Computed values

formula & space group & case & functional & remark & cell volume per atom [Å3/atom] & experimental value \\
\hline
AlNO4 & P21 & - & MACE-MPA-0 (machine-learned potential) & - & 11.7 & - \\
pyrite-type zinc diselenide & Pa$\bar{3}$ & -1% uniaxial strain along [110] & PET-OMat-S (machine-learned potential) & - & 21.5 & - \\
rubidium chloride (RbCl) & Pm$\bar{3}$m & - & PBEsol & - & 29.4 & RbCl (Fm-3m): volume 35.63 Å³/atom (diffraction) \\
half-Heusler yttrium platinum bismuthide & - & - & r2SCAN & - & 25.1 & - \\
Sc3Ga2N5 & C2/m & -0.75% biaxial strain in the (100) plane & PET-OMAD-S+D3(BJ) (machine-learned potential) & - & 10.2 & - \\
GeBiSb$_{3}$Te$_{7}$ & P3m1 & +2% biaxial strain in the (0001) plane & rev-vdW-DF2 & - & 32.6 & - \\
rhombohedral antimony & - & +1.5% biaxial strain in the (11-20) plane & PBE & - & 32.8 & unstrained Sb (R-3m): volume 29.99 Å³/atom (78 K, diffraction) \\
TaNbAsP & Imm2 & -2.4% biaxial strain in the (010) plane & r2SCAN & - & 16.2 & - \\
ScAl$_{5}$N$_{6}$ & C2/m & -2% uniaxial strain along [010] & PET-OMat-S+D3(BJ) (machine-learned potential) & - & 8.6 & - \\
Ga$_{3}$AlN$_{2}$P$_{2}$ & Cm & -1.6% uniaxial strain along [010] & LDA & - & 14.9 & - \\
Ta$_{2}$RhCoAl$_{4}$ & R$\bar{3}$m & at 12 GPa & CHGNet 0.3.0 (machine-learned potential) & - & 13.9 & - \\
zinc-blende manganese(II) selenide & - & - & r2SCAN & not the ground state & 26.0 & volume 24.64 Å³/atom (diffraction) \\